Computed values

Ga7NP3Bi3 in R3m, No. 160 by r2SCAN meta-GGA => near-Fermi-level density of states (DOS, window half-width ≈ 0.4 eV) 0.176 states/eV per atom
LuTi2AlGa3 in Fmm2 by r2SCAN+SOC => near-Fermi-level density of states (DOS, window half-width ≈ 0.4 eV) 0.741 states/eV per atom, LuTi2Ga4–LuTi2Al4 mixing energy (I4/mmm endmembers as reference) -2.904 meV per atom
Rh6CuNiAl4 in I4/mmm, No. 139, -2.25% biaxial strain in the (100) plane by r2SCAN meta-GGA => near-Fermi-level density of states (DOS, window half-width ≈ 0.4 eV) 0.487 states/eV per atom, spin polarisation near the Fermi level -25.47 %, largest local magnetic moment (spin contribution) 1.134 μB, E(ε) − E(0) 18.23 meV per atom, average in-plane normal stress (+ tensile, − compressive) -10.50 GPa
Ca2Co4B4ON in Cmmm, No. 65 by TASK => near-Fermi-level density of states (DOS, window half-width ≈ 0.4 eV) 0.467 states/eV per atom
AlB2-type yttrium diboride in P6/mmm, No. 191 by MS2 => near-Fermi-level density of states (DOS, window half-width ≈ 0.4 eV) 0.312 states/eV per atom
Hf2V4CN5 in P3m1, No. 156 by DFT (PBEsol) => near-Fermi-level density of states (DOS, window half-width ≈ 0.4 eV) 0.626 states/eV per atom, Voigt–Reuss–Hill shear modulus 161.6 GPa, polycrystalline Young's modulus (Hill) 411.4 GPa, stiffness matrix element C11 498.4 GPa, stiffness matrix element C12 200.8 GPa, stiffness matrix element C13 203.3 GPa
AuCu in Pmma by WC => near-Fermi-level density of states (DOS, window half-width ≈ 0.4 eV) 0.322 states/eV per atom
Ca2YLuCo4Ge4 in C2/m, No. 12 by DFT (PBEsol) => near-Fermi-level density of states (DOS, window half-width ≈ 0.4 eV) 0.784 states/eV per atom, highest zone-center phonon frequency of the computed cell 255.3 cm⁻¹
Hf2SnPtSe8 in P2/m, No. 10 by sX-LDA => near-Fermi-level density of states (DOS, window half-width ≈ 0.4 eV) 0.170 states/eV per atom
alpha-tin by r2SCAN meta-GGA => near-Fermi-level density of states (DOS, window half-width ≈ 0.4 eV) 0.062 states/eV per atom, Voigt–Reuss–Hill shear modulus 25.19 GPa, polycrystalline Young's modulus (Hill) 63.27 GPa, stiffness matrix element C11 66.82 GPa, stiffness matrix element C12 31.35 GPa, stiffness matrix element C44 31.87 GPa; vs experiment: C11 = 70 GPa (inelastic neutron scattering data), C12 = 29.3 GPa (inelastic neutron scattering), C44 = 36.2 GPa (gray tin); Sn (I41/amd): shear modulus = 18 GPa; Sn (β, I41/amd): Young's modulus = 50 GPa (298 K)
Sr2Au2ZnSi5 in Amm2, No. 38 by HSE12+SOC => near-Fermi-level density of states (DOS, window half-width ≈ 0.4 eV) 0.285 states/eV per atom
AlB2-type BaGa2 by rev-vdW-DF2 => near-Fermi-level density of states (DOS, window half-width ≈ 0.4 eV) 0.657 states/eV per atom
InGeGaTe3 in Fmm2, No. 42 by HSE06 hybrid DFT => near-Fermi-level density of states (DOS, window half-width ≈ 0.4 eV) 0.287 states/eV per atom
TiSi4TaC6 in P3m1, No. 156, -1.2% biaxial strain in the (10-10) plane by r2SCAN+SOC (remark: doubtful: the average over energy may be far from the value at the Fermi level itself, and can even change the other way) => near-Fermi-level density of states (DOS, window half-width ≈ 0.4 eV) 0.158 states/eV per atom
Pd6AgAu3Sn2 in Cm, No. 8 by DFT (PBEsol) => near-Fermi-level density of states (DOS, window half-width ≈ 0.4 eV) 0.318 states/eV per atom, Voigt–Reuss–Hill shear modulus 49.13 GPa, polycrystalline Young's modulus (Hill) 134.3 GPa, highest zone-center phonon frequency of the computed cell 195.6 cm⁻¹, Pd3Ag2Sn–Pd3Au2Sn mixing energy (Cmmm endmembers as reference) -3.857 meV per atom, νH 0.367
L12 PtAu3 by HSE12 => near-Fermi-level density of states (DOS, window half-width ≈ 0.4 eV) 0.275 states/eV per atom
Sc2ZrTiAg8 in I4/mmm by DFT (PBEsol) => near-Fermi-level density of states (DOS, window half-width ≈ 0.4 eV) 0.469 states/eV per atom, spin polarisation near the Fermi level 10.86 %, largest local magnetic moment (spin contribution) 0.675 μB
Mg2CdSc6In3 in C2/m, No. 12 by DFT (PBEsol) => near-Fermi-level density of states (DOS, window half-width ≈ 0.4 eV) 0.891 states/eV per atom, Voigt–Reuss–Hill shear modulus 36.50 GPa, polycrystalline Young's modulus (Hill) 92.70 GPa, highest zone-center phonon frequency of the computed cell 285.4 cm⁻¹, νH 0.270, longitudinal wave velocity of the polycrystalline aggregate 4.834 km s⁻¹
In2Ge2Te7 in Fd-3m, No. 227 by WC => near-Fermi-level density of states (DOS, window half-width ≈ 0.4 eV) 0.852 states/eV per atom
In5AlN3As3 in P3m1, No. 156 by SCAN => near-Fermi-level density of states (DOS, window half-width ≈ 0.4 eV) 0.092 states/eV per atom
PtCu5 in P2/m, No. 10 by TM => near-Fermi-level density of states (DOS, window half-width ≈ 0.4 eV) 0.327 states/eV per atom
Ti3C2P in P63/mmc by N12 => near-Fermi-level density of states (DOS, window half-width ≈ 0.4 eV) 0.388 states/eV per atom
Sr8RuIr3 in Pm-3m, No. 221, +2% uniaxial strain along [111], other dimensions held by DFT-LDA (remark: doubtful: the average over energy may be far from the value at the Fermi level itself, and can even change the other way) => near-Fermi-level density of states (DOS, window half-width ≈ 0.4 eV) 0.688 states/eV per atom
PtNi3Ge2 in P4mm by TM => near-Fermi-level density of states (DOS, window half-width ≈ 0.4 eV) 0.281 states/eV per atom
Mg2CdSc6Ga3 in Cmmm, No. 65 by r2SCAN meta-GGA => near-Fermi-level density of states (DOS, window half-width ≈ 0.4 eV) 0.656 states/eV per atom
V2CrMoPt8 in Fmmm, No. 69 by r2SCAN meta-GGA (remark: not the ground state; doubtful) => near-Fermi-level density of states (DOS, window half-width ≈ 0.4 eV) 0.699 states/eV per atom, spin polarisation near the Fermi level 7.54 %, highest zone-center phonon frequency of the computed cell 237.1 cm⁻¹, largest local magnetic moment (spin contribution) 2.862 μB, VMoPt4–VCrPt4 mixing energy (Pmmm endmembers as reference) -1.664 meV per atom
MnWV4 in I-4m2 by HSE06 hybrid DFT => near-Fermi-level density of states (DOS, window half-width ≈ 0.4 eV) 0.557 states/eV per atom, spin polarisation near the Fermi level 53.86 %, largest local magnetic moment (spin contribution) 4.081 μB
Mg4Mn4SnSi2Ge in I4mm, No. 107 by r2SCAN meta-GGA => near-Fermi-level density of states (DOS, window half-width ≈ 0.4 eV) 0.473 states/eV per atom, spin polarisation near the Fermi level -12.82 %, highest zone-center phonon frequency of the computed cell 311.7 cm⁻¹, largest local magnetic moment (spin contribution) 3.557 μB, Mg4Mn4Si3Ge–Mg4Mn4Sn3Ge mixing energy (I4mm endmembers as reference) 17.51 meV per atom
Sc6CuAuIn4 in I4/mmm, No. 139, +3% biaxial strain in the (001) plane by WC => near-Fermi-level density of states (DOS, window half-width ≈ 0.4 eV) 0.826 states/eV per atom
Y6C3Se2S in C2/m, No. 12, at 4.5 GPa by DFT-LDA => near-Fermi-level density of states (DOS, window half-width ≈ 0.4 eV) 0.156 states/eV per atom
CaY2Au3 in P4/mmm, No. 123 by MS-B86bl => near-Fermi-level density of states (DOS, window half-width ≈ 0.4 eV) 0.587 states/eV per atom
Ti6Mo3WAl2 in I4mm, No. 107 by r2SCAN+SOC => near-Fermi-level density of states (DOS, window half-width ≈ 0.4 eV) 0.951 states/eV per atom, Ti3Mo2Al–Ti3W2Al mixing energy (P4/mmm endmembers as reference) 0.706 meV per atom